| Formula | Space group | Case | Method | Result | lab value |
|---|---|---|---|---|---|
| CoFeB2 | #26 | uniaxial [001] strain of +0.8% | MACE-MPA-0 (machine-learned potential) | strain energy per atom 0.409 meV per atom; σ (uniaxial, tension positive) 2.112 GPa | - |
| Sn7Si | P-43m | - | GGA-PBE | density 5.200 g/cm3; mean distance to the closest neighbouring atom 2.751 angstrom; lattice constant a 6.498 angstrom; mean bond length between the Sn site and its 4 nearest neighbours 2.834 angstrom | - |
| bcc Nb | - | external pressure of 6 GPa | GFN1-xTB (tight binding) | average volume per atom 18 Å³ per atom | Nb (Im-3m) at ambient pressure: volume = 17.98 Å³/atom (diffraction) |
| TaC | P-6m2 | on the lattice of TaN | PBE+SOC | DOS within ~0.2 eV of EF 0.709 states/eV per atom; mean magnitude of the group velocity on the Fermi surface 4.126 10⁵ m/s | - |